DFT results

PBE gives orthorhombic La2O2Se (space group Amm2, #38) a ρ_calc of 5.81 g/cc and an E_coh of 6.54 eV atom⁻¹. a study of an altermagnet's splitting in HSE06 (with r2SCAN's k-mesh correction) predicts that monoclinic CoICl (space group Cc, #9) (remark: from a coarse k-mesh) has an average altermagnetic splitting ⟨ΔE⟩ from HSE06 of 0.078 eV. PBE gives La2CuZn5 (space group Amm2) a formation energy per atom of -0.31 eV atom⁻¹. r2SCAN gives Ti2O (space group Pbcn) a volume per atom of 12.1 Å³/atom. As measured, NiTe2 (P-3m1) has a volume of 22.94 Å³/atom (diffraction). r2SCAN+rVV10 gives 1T-NiTe2 a volume per atom of 22.6 Å³/atom. r2SCAN predicts that tetragonal Co4VTiSi2 (space group P4/mmm, #123) has a formation energy per atom of -0.58 eV atom⁻¹. PBEsol+DMFT at 600 K gives orthorhombic MnCoSr2O5 (space group Ima2, #46) (double counting: following, kelvin: 600) a relative spectral weight of the magnetic ions at the poorer edge of that gap of 0.0 %. r2SCAN+U+rVV10 predicts that tetragonal MnAg2Cl4 (space group P-42m, #111) has a ρ_calc of 3.82 g/cc and an energy relative to the most stable decomposition products of 96 meV/atom. r2SCAN+rVV10 predicts that triclinic CdBi2CsO6 (space group P-1, #2) has a volume per atom of 21.0 Å³/atom. r2SCAN+D3 gives monoclinic Bi2O5Te (space group P21, #4) a formation energy per atom of -1.28 eV atom⁻¹. r2SCAN predicts that Hf5Tl (space group P-62m) has a net spin moment of 0.00 Bohr magnetons per atom. r2SCAN+U predicts that rhombohedral RuFeBa2O6 (space group R-3m, #166) has a net spin moment of 0.00 Bohr magnetons per atom. r2SCAN+U predicts that Fe2P2O7 (space group C2/c) has a highest magnetic moment on any atom of 3.33 μB, a saturation magnetic polarisation Js of 0.00 T and a min(E_non-FM) − EFM of -2 meV per magnetic atom. r2SCAN gives cubic Au2LaLi (space group Fm-3m, #225) a calculated band gap of 0.00 eV. r2SCAN+rVV10 gives monoclinic CuC2S2 (space group C2/m, #12) a volume per atom of 14.6 Å³/atom. r2SCAN+U gives monoclinic ZrFeI4Br2 (space group C2/m, #12) a formation energy per atom of -0.95 eV atom⁻¹. In the lab, AlLiK2F6 (high-temperature form, P3m1) shows a density of 2.998 g/cm³ (single crystal, X-ray density, X-ray diffraction). r2SCAN gives cubic AlLiK2F6 (space group Fm-3m, #225) a ρ_calc of 3.15 g/cc, an energy relative to the most stable decomposition products of -42 meV/atom and an E_coh of 4.71 eV atom⁻¹. r2SCAN gives Rh2ZrAl (space group Fm-3m) a ρ_calc of 8.61 g/cc, an energy relative to the most stable decomposition products of 21 meV/atom and an electronic density of states at the Fermi level N(EF) of 0.86 per eV per atom. r2SCAN gives orthorhombic TaLaO4 a ρ_calc of 7.76 g/cc, an energy relative to the most stable decomposition products of -49 meV/atom and an E_coh of 7.39 eV atom⁻¹. r2SCAN+U predicts that monoclinic Fe4ErBaO7 (space group C2, #5) (remark: 4f moments left out) has a net spin moment of 0.00 Bohr magnetons per atom. HSE06 gives orthorhombic Ni2PbTeO6 (space group Cmcm, #63) a calculated Eg (direct) of 3.99 eV. PBE gives LiMnBO3 (space group P-6) a highest magnetic moment on any atom of 3.98 μB, a saturation magnetic polarisation Js of 0.00 T and a min(E_non-FM) − EFM of -43 meV per magnetic atom. PBE predicts that tetragonal Al2MgS4 (space group I-42m, #121) has a formation energy per atom of -1.18 eV atom⁻¹. r2SCAN gives Co9P (space group Cmcm) a ρ_calc of 8.65 g/cc, an E_coh of 4.64 eV atom⁻¹ and an electronic density of states at the Fermi level N(EF) of 0.739 per eV per atom.